SrCu2O4 (I41/amd) / DFT-HSE06 / calculated Eg 2.78 eV
rhombohedral In₂Zr₆P₃S₆ (No. 155) / DFT-r2SCAN / E_form -1.44 eV per atom
orthorhombic LiAl₂TaW₂N₆ (No. 63) / DFT-r2SCAN / shear modulus 231 GPa / Young modulus 551 GPa
tetragonal LaCu₄P₂ (No. 136) / DFT (LDA) / E_form -0.55 eV per atom
monoclinic metallic rhodium (No. 12) / DFT-r2SCAN / density ρ 12.22 g/cc / energy relative to competing phases 51 meV per atom / cohesive energy Ec 5.39 eV per atom / DOS at the Fermi level 1.27 per eV per atom; vs experiment: Rh (Fm-3m): cohesive energy 133.1 kcal/mol (heat of atomization); Rh (fcc, Fm-3m): density 12.4 g/cm³ (293 K)
tetragonal CrTi₂N₃ (No. 129), (110) face / DFT-r2SCAN / surface energy per unit area 1.43 J/m2
tetragonal CaZr(PO₄)₂ (No. 119) / DFT-r2SCAN / E_form -3.06 eV per atom
rhombohedral LiMgInTeO₆ (No. 146) / DFT-r2SCAN / shear modulus 82 GPa / Young modulus 207 GPa
hexagonal tin monotelluride (No. 186) / r2SCAN+rVV10 / hydrogenic donor binding energy 10.3 meV / orbit radius of a donor electron in the hydrogenic model 16.1 angstrom / effective static dielectric constant seen by a point charge 41.6
GaAsO4 (Pna21) / DFT-r2SCAN / cell volume per atom 17.0 Å³/atom; vs experiment: GaAsO4 (P3121): volume 13.63 Å³/atom (293 K, diffraction)
monoclinic CsLa₈Zn₄Si₃AsO₉ (No. 11) / DFT-HSE06 / calculated Eg 0.47 eV
Be2CO4 (R-3) / DD-r2SCANH / minimum direct energy gap less the fundamental gap with the dielectric-dependent hybrid DD-r²SCANH 0.06 eV
orthorhombic TlHfO(AsO₄) (No. 33), (201) face / DFT-r2SCAN (remark: may be polar) / surface energy per unit area 0.88 J/m2
monoclinic yttrium oxytungstate (No. 13) / DFT-HSE06 / calculated Eg 4.86 eV
orthorhombic NaFeO₃ (No. 74) / r2SCAN+U / compression modulus 104 GPa
RbPaAs2 (R-3m) / DFT-HSE06 / calculated smallest direct band-gap energy Eg,dir 2.01 eV / calculated Eg (with SOC) 1.83 eV